Computed values

Within r²SCAN+U, BaCrTeO6 (C2) is found to have a largest atom-resolved magnetic moment of 1.69 μB, a μ_0M_s of 0.00 T and a magnetic energy difference ΔE = E_other − EFM (lowest-energy other order) of -2 meV per magnetic atom. Within DFT (r2SCAN), InO (I4/mmm, No. 139) is found to have a magnetic moment per atom of 0.00 μ_B/atom. K3Ca2BiO6 (C2/m) was studied in DFT (r2SCAN), where its mean atomic volume equals 15.7 Å^3/atom. Pt9Ag17As (0001) (R3m, No. 160) was studied in DFT (r2SCAN), where its E_surf equals 0.97 J m-2. Mo5Sb4 (I4/m, No. 87) was studied in r²SCAN+rVV10, where its magnetic moment per atom equals 0.00 μ_B/atom. Ag3SF (11-20) (R3, No. 146) was studied in DFT (r2SCAN), where its E_surf equals 0.23 J m-2. Within r²SCAN+rVV10, K3InAs2 (141) (Ibam, No. 72) (remark: perhaps lowered by a distortion) is found to have an E_surf of 0.37 J m-2. Within DFT (r2SCAN), Cu4In (I4/m) is found to have a magnetic moment per atom of 0.00 μ_B/atom. Within DFT (r2SCAN), Nb48InSi15 (P1, No. 1) is found to have a mean atomic volume of 17.2 Å^3/atom. Within DFT (r2SCAN), Y4Se3S (01-18) (R-3m, No. 166) is found to have a workfunction of 2.63 eV. CeNb2N4 (Pnma, No. 62) was studied in DFT (r2SCAN), where its compression modulus equals 223 GPa. RbCd2Cl5 (Cmcm, No. 63) was studied in hybrid DFT (HSE06), where its calculated energy band gap equals 4.90 eV. Ni5InAl2 (110) (Cmmm, No. 65) (no spin) was studied in DFT (r2SCAN), where its workfunction equals 4.65 eV. Mg2HgS3 (Cmc2_1, No. 36) was studied in DFT (r2SCAN), where its compression modulus equals 59 GPa. Within DD-RSH-CAM with spin-orbit coupling, Na5Hf2F13 (C2/m, No. 12) is found to have a calculated smallest vertical gap relative to the band gap Eg, both from DD-RSH-CAM of 0.02 eV. M-type LuTaO4 was studied in an estimate of Ce³⁺'s light (PBEsol ΔSCF and a learned potential's force constants, scaled to measurement), where its estimated photon energy of 5d → 4f emission from trivalent cerium equals 2.71 eV. A Zn interstitial (Zn_i) in Tb4Pb2C (I4/mmm, No. 139) was studied in DFT (r2SCAN) (remark: 4f moments left out), where its Zn–host binding energy for a single guest atom equals -0.47 eV, its insertion voltage for a single Zn atom equals -0.24 V, its volume change on inserting one Zn atom equals 6.2 Å^3 and its difference in total cell magnetic moment (with minus without one interstitial Zn atom) equals 0.00 μB. Pd5InAs (P4/mmm) was studied in DFT (r2SCAN), where its E_f equals -0.53 eV/atom. Within r²SCAN+rVV10, CuGeAs2 (I-42d, No. 122) is found to have a D_calc of 5.65 g/cc, an E_compound − E_competing phases of 37 meV/atom, a cohesive energy of the solid of 3.59 eV/atom and an electronic density of states at the Fermi level N(EF) of 0.51 per eV per atom. Within r²SCANh, BiGa24Al7N32 (P1, No. 1) (no spin) is found to have a calculated energy band gap of 2.04 eV. Within r²SCAN+rVV10, the (310) surface of Er3Cu3Sb4 (I-43d) is found to have an E_surf of 1.32 J m-2. Within r²SCAN+rVV10, K3GdI3Cl3 (R3) is found to have a D_calc of 3.28 g/cc, an E_compound − E_competing phases of 82 meV/atom and a cohesive energy of the solid of 3.55 eV/atom. Within r²SCAN+rVV10, Ga2Si2O7 (P2_1/c, No. 14) is found to have a G-modulus of 72 GPa and an elastic modulus (E) of 182 GPa. Pd8ZnSb2 (Immm, No. 71) was studied in DFT (r2SCAN), where its mean atomic volume equals 16.3 Å^3/atom.